First-principles data

compound; space group; system; functional; volume [Å³/atom]; experiment
ordered Sc0.75In0.25N; Cmmm; (001) biaxial strain, ε = +2.4%; GGA-PBE; 12.4; -
Pt3Ni5Ge3Si5; Pm; (001) biaxial strain, ε = +0.5%; SevenNet-l3i5 (machine-learned potential); 13.9; -
Mg2HgZnO4; P4/mmm; +1.5% biaxial strain in the (100) plane; GGA-PBEsol; 11.3; -
SnPtS4; P2/m; pressurized to 2 GPa; vdW-DF-cx; 19.2; -
TaWAs2Cl2; P-6m2; -; r2SCAN+D3(BJ); 18.9; -
CoAl4; Ccce; -; PET-OMat-S (machine-learned potential); 16.4; -
NaMgBO3; C2/c; -; GGA-PBE; 10.6; volume = 10.02 Å³/atom (295 K, diffraction)
Cr3GaB4; Pmmm; (001) biaxial strain, ε = +1.2%; GGA-PBEsol; 8.7; -